With r2SCAN meta-GGA, we obtain for Mn3Ni (space group Pm-3n, cubic) an electronic DOS in a window of about ±0.2 eV centered on the Fermi energy of 1.216 states/eV per atom. With DFT (PBEsol), we obtain for HfZr2SiC4 (space group P3m1, trigonal) (under 5 GPa pressure) a calculated lowest direct bandgap of 0.862 eV. With DFT (PBEsol), we obtain for PtCo2Ge4 (space group R-3m, rhombohedral) an electronic DOS in a window of about ±0.2 eV centered on the Fermi energy of 0.479 states/eV per atom. With DFT-LDA, we obtain for PdNi2 (space group P-3m1, trigonal) (biaxially strained by +1.5% in the (0001) plane) a magnetic moment per atom of 0.53 μ_B/atom. With HSE06 hybrid DFT, we obtain for In6Al3GaP10 (space group Pm, monoclinic) (-4.5% biaxial (100) strain at constant perpendicular cell length) a mean nearest-neighbour distance of 2.362 Å, a shortest Ga nearest-neighbour distance of 2.287 Å and a longest Ga bond length in the first coordination shell of 2.398 Å. With DFT (PBEsol), we obtain for NaCd2InSe4 (space group I-42m, tetragonal) a harmonic mean of the directional hole effective masses of 0.286 m_0, a modulus of rigidity (Hill average) of 10.80 GPa, an isotropic Young's modulus in the Voigt–Reuss–Hill (VRH) scheme of 29.75 GPa, a C11 of 51.98 GPa and a C12 of 36.32 GPa. With DFT (PBEsol), we obtain for Ti4Mo3 (space group Cm, monoclinic) (biaxially strained by -2% in the (010) plane) a mean atomic volume of 15.3 A^3/atom. With Stillinger-Weber (force field), we obtain for Zn7HgSe7Te (space group P3m1, trigonal) (under uniaxial strain of +1% in the [0001] direction) a mean atomic volume of 24.3 A^3/atom. With DFT-LDA, we obtain for SnGeSe2 (space group P4/mmm) (remark: doubtful: it includes the strain energy of another functional's geometry) an enthalpy of formation of -0.28 eV/atom. Calculations on Ti2Ta2Cr2C3 (space group C2/m, monoclinic) with r2SCAN meta-GGA yield a crystal density of 9.169 g/cm³, a mean nearest-neighbour distance of 2.041 Å, a unit-cell parameter a of 10.27 Å, a b-axis lattice constant of 3.024 Å, a unit-cell edge length c of 7.257 Å and an angle between the a and c axes of the conventional cell of 106.1 deg. Calculations on CaZrSiGeO7 (space group P1, triclinic) (-2.4% biaxial (001) strain at constant perpendicular cell length) with SG4 yield a strain energy of 14.72 meV/atom and an average in-plane normal stress (+ tensile, − compressive) of -7.273 GPa. With OFR2, we obtain for In5N3As2 (space group I4/mmm, tetragonal) (under 9 GPa pressure) an electronic DOS in a window of about ±0.2 eV centered on the Fermi energy of 0.296 states/eV per atom. With r2SCAN meta-GGA, we obtain for ScGa5B2N8 (space group P3m1, trigonal) (at the lattice parameters of ScAl5B2N8) a harmonic mean of the directional hole effective masses of 0.750 m_0. With DFT (PBEsol), we obtain for Ge3Si3C8 (space group R3m) a harmonic mean of the directional hole effective masses of 0.529 m_0. Calculations on Rb2MnBr4 (space group Fmmm, orthorhombic) (under uniaxial strain of +2% in the [001] direction) with B1WC yield a calculated electronic band gap of 4.38 eV. With HSE06 hybrid DFT, we obtain for V8CrMo (space group C2/m, monoclinic) (remark: doubtful: it relaxed to a cell whose proportions differ from the given one's by over 8%) an electronic DOS in a window of about ±0.2 eV centered on the Fermi energy of 0.824 states/eV per atom. Calculations on IrGa (space group Pnma, orthorhombic) (at the lattice parameters of IrSi) with r2SCAN meta-GGA yield a reflectance at 589 nm of 49.95 %, a refractive index n (λ = 589 nm) of 2.709, an extinction coefficient k at 589 nm of 2.810, a refractive index n (λ = 193 nm) of 2.010 and an extinction coefficient k at 193 nm of 1.746. Calculations on BaPbHf2O6 (space group Fm-3m, cubic) with MS1 (remark: doubtful) yield a harmonic mean of the directional hole effective masses of 1.540 m_0. With SevenNet-l3i5 (machine-learned potential), we obtain for La2ScInO6 (space group C2/m) a modulus of rigidity (Hill average) of 60.20 GPa, an isotropic Young's modulus in the Voigt–Reuss–Hill (VRH) scheme of 158.2 GPa, a Hill-averaged Poisson ratio of 0.314, a longitudinal wave velocity of the polycrystalline aggregate of 5.938 km s⁻¹, a transverse wave speed cT in a polycrystalline solid of 3.093 km s⁻¹ and a Debye temperature ΘD from the average sound velocity of 426.7 K. Calculations on Ta2MoAs6 (space group C222, orthorhombic) with PET-OMAD-S (machine-learned potential) (remark: doubtful: it relaxed to a cell whose proportions differ from the given one's by over 8%) yield an enthalpy of formation of -0.11 eV/atom. Calculations on TaFe4Au (space group F-43m, cubic) with MACE-MPA-0 (machine-learned potential) yield a lowest q = 0 optical phonon frequency ν_opt (minus sign if imaginary) of 98.61 1/cm. With HSE06 hybrid DFT, we obtain for MgCrH6 (space group R-3, rhombohedral) a magnetic moment per atom of 0.30 μ_B/atom. With PET-OMat-S (machine-learned potential), we obtain for Gd2S3-type Y2O3 (under uniaxial strain of -3% in the [010] direction) a mean atomic volume of 12.8 A^3/atom. In the lab, unstrained Y2O3 (Ia-3) shows a volume of 15.07 Å³/atom (298 K, diffraction). With DFT (PBEsol), we obtain for AlGa (space group Pm-3m) a calculated electronic band gap of 0.00 eV. With r2SCAN meta-GGA, we obtain for KNaTl2Cl8 (space group I-4) a unit-cell parameter a of 6.768 Å, a unit-cell edge length c of 14.97 Å, a crystal density of 3.654 g/cm³, a mean nearest-neighbour distance of 2.561 Å, a shortest K nearest-neighbour distance of 3.103 Å and a longest K bond length in the first coordination shell of 3.241 Å. With mBEEF, we obtain for TaNi7 (space group P-6m2, hexagonal) an electronic DOS in a window of about ±0.2 eV centered on the Fermi energy of 1.357 states/eV per atom. With SCAN, we obtain for kyanite (Al2SiO5) (space group P-1, triclinic) (+2% biaxial (001) strain at constant perpendicular cell length) (remark: doubtful: a label or description may not fit the structure that was computed) a calculated electronic band gap of 6.19 eV. Experiment gives unstrained Al2SiO5 (kyanite, P-1) a band gap of 9.4 eV (300 K, normal-incidence specular reflectance). With DFT (PBEsol), we obtain for MgZnCo4S8 (space group F-43m) (-1% biaxial strain in the (111) plane) a strain energy of 2.241 meV/atom and an average in-plane normal stress (+ tensile, − compressive) of -2.149 GPa. With r2SCAN meta-GGA, we obtain for Ag2SiS3 (space group P21/c, monoclinic) an average electron effective mass of 0.27 m_0. Calculations on Lu2O2Cl5 (space group Cmmm, orthorhombic) (at the lattice parameters of U2O2Cl5) with DFT (PBEsol) yield a calculated electronic band gap of 0.00 eV. With HSE06@PBE, we obtain for In3AlP3As (space group Cm) (+2.4% biaxial strain in the (010) plane, other dimensions held) a calculated lowest direct bandgap of 1.162 eV. With DFT (PBEsol), we obtain for AgCNTe (space group Pnnm) a mean atomic volume of 25.1 A^3/atom.